According to PET-OMat-S (machine-learned potential), Mg5NiIn (P4/mmm) (-1.5% biaxial strain in the (001) plane) has an atomic volume of 20.5 Å3/atom.
According to vdW-DF3-opt1, LaPdAl5 (P4/mmm) has a lowest optical-branch frequency at the BZ center (negative for an imaginary mode) of 114.7 cm^-1.
At the OFR2 level, the Nb-Pt compound Nb5Pt (C2/m) shows an electronic DOS in a window of about ±0.2 eV centered on the Fermi energy of 0.798 states/eV per atom.
According to r2SCAN+rVV10, the strontium indium oxide SrIn2O4 (R-3m) has a ΔE_f of -2.17 eV atom⁻¹.
According to TASK, the potassium zinc arsenide KZnAs (P63/mmc) (using the RbZnAs cell parameters) has a hole conductivity effective mass (directional harmonic mean) of 0.172 mₑ.
According to MACE-MPA-0 (machine-learned potential), HfCrCN (P3m1) (remark: not the ground state; without LO-TO splitting) has a maximum zone-center phonon frequency (no LO-TO splitting) of 538 cm^-1.
At the r2SCAN+D3(BJ) level, C2H12Al2N2 (P21/c) shows an atomic volume of 9.4 Å3/atom.
At the r2SCAN level, the thallium lithium bismuth chloride TlLi2BiCl6 (R-3) (remark: doubtful) shows a unit-cell edge length c of 23.00 angstrom.
According to HSE06, the magnesium niobium selenide Mg3Nb2Se8 (C2/m) has a D_calc of 4.457 g cm⁻³, a mean NN distance of 2.466 angstrom, a unit-cell edge length a of 13.25 angstrom, a lattice constant b of 7.898 angstrom, a unit-cell edge length c of 6.740 angstrom and a conventional-cell β of 109.8 deg.
At the LDA level, the Ru-Al compound RuAl3 (P63/mmc) shows an atomic volume of 14.9 Å3/atom.
At the PBEsol level, the copper indium antimonide CuInSb (I4mm) shows an atomic volume of 20.7 Å3/atom.
At the r2SCAN level, ZrAl3-type Pd3In (uniaxial [001] strain of +1%) shows a theoretical E_g of 0.00 eV.
According to rVV10, SnS (Cmcm) (on the lattice of ZnS) has an electronic DOS in a window of about ±0.2 eV centered on the Fermi energy of 0.305 states/eV per atom and a ⟨v_F⟩ of 5.434 10⁵ m/s.
At the PET-OMat-S (machine-learned potential) level, the Sr-Ag-Ga compound SrAg3Ga2 (P6/mmm) shows an atomic volume of 21.4 Å3/atom.
According to HSE06, ZrSiTe4 (Cmc21) (at 1.5 GPa) has a theoretical E_g of 0.72 eV.
According to PBEsol, the Ba-Ni-Ga compound BaNiGa2 (Cmcm) (sheared by +2.25% between the [001] and [010] axes) has an electronic DOS in a window of about ±0.2 eV centered on the Fermi energy of 0.598 states/eV per atom, an E_strained − E_unstrained of 0.777 meV/atom and a shearing stress (τ) of 0.529 GPa.
According to r2SCAN-L, ZrScRu (Pmmm) has an atomic volume of 19.2 Å3/atom.
According to r2SCAN-L, the scandium gallium telluride Sc5GaTe4 (I4/m) (at p = 1 GPa) has an electronic DOS in a window of about ±0.2 eV centered on the Fermi energy of 0.526 states/eV per atom.
According to r2SCAN+D3(BJ), C10H8Br2Fe (P21) (at p = 2 GPa) has a unit-cell edge length a of 5.924 angstrom, a lattice constant b of 9.682 angstrom, a unit-cell edge length c of 7.524 angstrom, a D_calc of 2.678 g cm⁻³, a mean NN distance of 1.230 angstrom and a shortest center-to-vertex distance in the Br coordination polyhedron of 1.873 angstrom. When C10H8Br2Fe (P21) is measured, a = 6.229, b = 10.024, c = 7.835 Å (single crystal, 100 K, single-crystal X-ray diffraction, on the paper's own axes).
At the PBEsol level, the vanadium gallium fluoride VGaF3 (Pm-3m) shows a maximum local spin moment of 2.224 μ_B.
According to PBEsol, the La-Co-Sn compound LaCoSn6 (P4/mmm) (at p = 1.5 GPa) has an electronic DOS in a window of about ±0.2 eV centered on the Fermi energy of 0.802 states/eV per atom.
According to HSE06, the Ca-Ni-Al compound Ca4Ni4Al (C2/m) (biaxial ε_∥ = +1.5%, (010) plane) has an E_strained − E_unstrained of 2.846 meV/atom and an average of the two in-plane principal stresses (tension taken as positive) of 1.423 GPa.
According to PBEsol, HfZrCo2Pt2Zn2 (P-4m2) (using the HfZrCo2Ni2Zn2 cell parameters) has a mean NN distance of 2.583 angstrom and a mean bond length between the Pt site and its 8 nearest neighbours of 2.586 angstrom.
At the HISS level, the yttrium copper selenide Y3CuSe6 (P-1) (uniaxial [001] strain of +2%) shows an atomic volume of 25.4 Å3/atom.